ordered Ba0.5Sr0.5TlI3 (space group R3, no. 146), +4.5% strain along the [0001] axis, no transverse cell relaxation by PBEsol+D3 (remark: doubtful: it relaxed to a cell whose proportions differ from the given one's by over 8%) => orientationally averaged effective hole mass (harmonic average) 1.077 m0, E_strain 2.713 meV/atom, uniaxial stress (+ tensile, − compressive) 0.468 GPa
RbRaF6 (space group P-3) by PET-MAD-S 1.6 (machine-learned potential) => atomic volume 16 Å³/atom
Ti10PdPt (space group C2/m) by DFT-PBEsol => atomic volume 16 Å³/atom
Au3CuIn2 (space group P3m1, no. 156) by DFT-HSE06 => near-Fermi-level density of states (DOS, window half-width ≈ 0.2 eV) 0.239 states/eV per atom
BaCaMnO4 (space group Fmm2, no. 42) by DFT-r2SCAN => highest spin moment of any atom 2.741 Bohr magnetons
LiGaSTe (space group Cc) by DFT-PBEsol (remark: doubtful) => orientationally averaged effective hole mass (harmonic average) 0.478 m0
FeSnPb (space group Ima2, no. 46), constrained to the RuSnPb lattice by PBEsol+DMFT => max. long-lived d moment (PM state) 1.624 Bohr magnetons, largest unscreened (instantaneous) d-shell local moment 2.231 Bohr magnetons, mass enhancement m*/m 3.580
PVO4 (space group Cmcm, no. 63) by DFT-HSE06 => highest spin moment of any atom 1.843 Bohr magnetons; vs measured: ordered moment 0.8 μB (for V, at 2 K, by neutron diffraction, on a powder)
Ca4Rh2Au2CN (space group I4/mmm) by MACE-MPA-0 (machine-learned potential) => shear modulus (VRH average) 31.97 GPa, Young's modulus (Voigt–Reuss–Hill average) 84.05 GPa, stiffness matrix element C11 84.94 GPa, stiffness matrix element C12 49.98 GPa, stiffness matrix element C13 52.66 GPa, stiffness matrix element C33 280.9 GPa
V2Ru3Ir3 (space group R-3m), +1.8% shear strain between [0001] and [11-20] by DFT-r2SCAN => average distance from each atom to its closest neighbor 2.663 Å, shortest Ru–X distance (X in the first shell) 2.663 Å, maximum first-shell Ru–neighbour separation r_max 2.703 Å
lead(II) sulfide (PbS) (space group I4/mmm, no. 139) by PET-OMAD-S (machine-learned potential) => atomic volume 26 Å³/atom; vs measured: PbS (Fm-3m): volume 26.06 Å³/atom (250 K, diffraction)
SrPbZr3O8 (space group Cm) by DFT (LDA) (remark: doubtful) => electron band mass 1.51 m0